DFT results

MgCl2, atomically thin sheet, isotropic in-plane strain of +0.5% / HSE12s / computed smallest direct gap: 7.648 eV / hole mass (harmonic mean over directions): 0.986 m_e / energy relative to the unstrained cell: 0.267 meV/atom / mean in-plane stress, positive in tension: 0.265 N/m
BaSr2Lu2O6 (space group I4/mmm, no. 139), in the BaSr2Sc2O6 lattice / WC / computed smallest direct gap: 2.451 eV
GeC (space group P63/mmc, no. 194), under uniaxial strain of -3.6% in the [0001] direction / rev-vdW-DF2 (remark: doubtful: the gap is so narrow that the bands may be crossed or inverted) / computed smallest direct gap: 0.221 eV
MgCdSSe (space group R3m, no. 160), under uniaxial strain of +1.5% in the [0001] direction / DFT (r2SCAN) / computed smallest direct gap: 1.697 eV
SNF3 (space group Pnma, no. 62), at 2 GPa / HSE06+D3 / computed smallest direct gap: 6.393 eV
Rb2PtC6N6 (space group P-31m), on the lattice of K2PtC6N6 / DFT (LDA) / computed smallest direct gap: 5.868 eV
SrCdSSe (space group R3m, no. 160) / hybrid DFT (HSE06) / computed smallest direct gap: 2.738 eV / hole mass (harmonic mean over directions): 0.517 m_e
In2Al3PAs4 (space group Imm2, no. 44) / GW (G0W0@r²SCAN) / computed smallest direct gap: 1.972 eV
Sr2AuAsO6 (space group C2/m, no. 12), +1.5% isotropic strain within the (010) plane / DFT-PBEsol / computed smallest direct gap: 1.656 eV
Al2B2P3Sb (space group R3m, no. 160) / LAK / computed smallest direct gap: 1.211 eV
La2HfN2S2 (space group I4/mmm) / PBEsol+SOC / computed smallest direct gap: 0.543 eV
MgLi2TiS4 (space group I-42m, no. 121) / DFT (r2SCAN) / computed smallest direct gap: 2.661 eV
C24H12 (space group P21/c, no. 14), at 2 GPa / M06-2X / computed smallest direct gap: 5.174 eV; vs expt.: C24H12 (P21/c): optical gap = 2.8 eV (film, 100 nm, electron energy-loss spectroscopy)
AgCd2GaSe4 (space group Cm), +1% biaxial strain in the (010) plane / hybrid DFT (HSE06) / computed smallest direct gap: 0.624 eV; vs expt.: unstrained AgCd2GaSe4 (Pmn21): band gap = 1.7 eV (293 K, optical absorption edge)
HgAsP (space group R3m, no. 160) / hybrid DFT (HSE06) / computed smallest direct gap: 1.503 eV
AgInSe2 (space group P42/m, no. 84) / hybrid DFT (HSE06) / computed smallest direct gap: 3.562 eV / hole mass (harmonic mean over directions): 1.074 m_e; vs expt.: AgInSe2 (chalcopyrite, I-42d): band gap = 1.24 eV (300 K)